When Cs2NaGaAs2 [Ibam] is calculated with r²SCAN, of the electrons alone, at long wavelengths, the refractive index anisotropy (Δn) is 0.448 and the refractive index is 2.573.
When Na2CdSe2 [P3m1] is calculated with r²SCAN, of the electrons alone, at long wavelengths, the refractive index anisotropy (Δn) is 0.004 and the refractive index is 2.308.
When K11Na10Cl21 [Imm2] is calculated with r²SCAN, of the electrons alone, at long wavelengths, the refractive index anisotropy (Δn) is 0.002 and the refractive index is 1.533.
When trigonal Rb2GeF6 is calculated with HSE06, of the electrons alone, at long wavelengths, the refractive index anisotropy (Δn) is 0.015 and the refractive index is 1.407. Experiment gives Rb2GeF6 (phase not stated) a refractive index of 1.3898 (at 589 nm, least principal value).
When CdCN2 [R-3m] is calculated with r²SCAN, of the electrons alone, the refractive index anisotropy (Δn) is 0.650 and the refractive index is 2.037.
When LiY3SiSe6S [P63] is calculated with r²SCAN, of the electrons alone, at long wavelengths, the refractive index anisotropy (Δn) is 0.027.
We ran r²SCAN, of the electrons alone, at long wavelengths on elpasolite (K2NaAlF6) and found that its refractive index anisotropy (Δn) is 0.000 and its refractive index is 1.399. Experimentally, K2NaAlF6 (Fm-3m) has a refractive index of 1.376 (at 589 nm).
We ran r²SCAN, of the electrons alone, at long wavelengths on LiBiCl4 [P21/c] and found that its refractive index anisotropy (Δn) is 0.078 and its refractive index is 1.978.
We ran r²SCAN, of the electrons alone on LiNbI2Cl6 [P2/m] and found that its refractive index anisotropy (Δn) is 0.091 and its refractive index is 2.002.
We ran r²SCAN, of the electrons alone, at long wavelengths on brannerite-type ZnV2O6 and found that its refractive index anisotropy (Δn) is 0.313 and its refractive index is 2.371.
We ran r²SCAN, of the electrons alone, at long wavelengths on RbNa2Nb3O9 [P6mm] and found that its refractive index anisotropy (Δn) is 0.220 and its refractive index is 2.082.
We ran r²SCAN, of the electrons alone, at long wavelengths on AgI [P63/mmc] and found that its refractive index anisotropy (Δn) is 0.011 and its refractive index is 2.550. When AgI (iodyrite, P63mc) is measured, the size of the birefringence is 0.01 (single crystal, at 589 nm). When AgI (phase not stated) is measured, the refractive index is 2.21 (at 589 nm).
We ran r²SCAN, of the electrons alone, at long wavelengths on Rb3AsO4 [Pnma] and found that its refractive index anisotropy (Δn) is 0.001 and its refractive index is 1.593.
When CeBiO3(IO3) [Pca21] is calculated with r²SCAN, of the electrons alone, at long wavelengths, the refractive index anisotropy (Δn) is 0.098 and the refractive index is 2.459.
When Rb3Au3P2 [R-3m] is calculated with r²SCAN, of the electrons alone, at long wavelengths, the refractive index anisotropy (Δn) is 0.531 and the refractive index is 2.607.
When InSnBr3 [R3c] is calculated with r²SCAN, of the electrons alone, at long wavelengths, the refractive index anisotropy (Δn) is 0.006 and the refractive index is 2.290.
We ran r²SCAN, of the electrons alone, at long wavelengths on CsSbB6O12 [R3] and found that its refractive index anisotropy (Δn) is 0.150 and its refractive index is 1.560.
When Ti2O3(C2O4) [C2/m] is calculated with r²SCAN, of the electrons alone, the refractive index anisotropy (Δn) is 0.206 and the refractive index is 1.750.
We ran r²SCAN, of the electrons alone on SnO2 [C2/m] and found that its refractive index anisotropy (Δn) is 0.167 and its refractive index is 1.976. In the lab, SnO2 (cassiterite (tetragonal), P42/mnm) shows a size of the birefringence of 0.096. In the lab, SnO2 (rutile, P42/mnm) shows a refractive index of 2.006.
When RbPt2S3 [R-3m] is calculated with r²SCAN, of the electrons alone, at long wavelengths, the refractive index anisotropy (Δn) is 1.116.
We ran HSE06, of the electrons alone, at long wavelengths on K2Mg(CO3)2 [R-3m] and found that its refractive index anisotropy (Δn) is 0.146 and its refractive index is 1.547.
When BaGa2SiS6 [P1] is calculated with r²SCAN, of the electrons alone, at long wavelengths, the refractive index anisotropy (Δn) is 0.064 and the refractive index is 2.280.
We ran r²SCAN, of the electrons alone, at long wavelengths on Rb2BiCl3F2 [P21/m] and found that its refractive index anisotropy (Δn) is 0.273 and its refractive index is 1.726.
When TaO2(ClO2) [P21/m] is calculated with r²SCAN, of the electrons alone, at long wavelengths, the refractive index anisotropy (Δn) is 0.553 and the refractive index is 2.035.
When SrPbO2 [P21/m] is calculated with r²SCAN, of the electrons alone, at long wavelengths, the refractive index anisotropy (Δn) is 0.196 and the refractive index is 2.136.
When CsPd2Se3 [R-3m] is calculated with r²SCAN, of the electrons alone, at long wavelengths, the refractive index anisotropy (Δn) is 1.403 and the refractive index is 3.165.
When NaCuTe [P4/nmm] is calculated with r²SCAN, of the electrons alone, at long wavelengths, the refractive index anisotropy (Δn) is 0.275 and the refractive index is 2.738.
When HfClF3 [P21/m] is calculated with r²SCAN, of the electrons alone, at long wavelengths, the refractive index anisotropy (Δn) is 0.146 and the refractive index is 1.658.
We ran r²SCAN, of the electrons alone, at long wavelengths on MgHfF6 [R-3] and found that its refractive index anisotropy (Δn) is 0.004 and its refractive index is 1.444.
We ran r²SCAN, of the electrons alone, at long wavelengths on BaAu2GeS4 [I222] and found that its refractive index anisotropy (Δn) is 0.250 and its refractive index is 2.502.
We ran r²SCAN, of the electrons alone, at long wavelengths on baddeleyite-type TiO2 [P21/c] and found that its refractive index anisotropy (Δn) is 0.161 and its refractive index is 2.630. Measurements on TiO2 (phase not stated) find a refractive index of 2.7 (at 632 nm, 298 K). Measurements on TiO2 (rutile, P42/mnm) find a size of the birefringence of 0.28 (single crystal, synthetic).
We ran r²SCAN, of the electrons alone, at long wavelengths on CsAu3Se2 [P-3m1] and found that its refractive index anisotropy (Δn) is 0.313 and its refractive index is 2.464.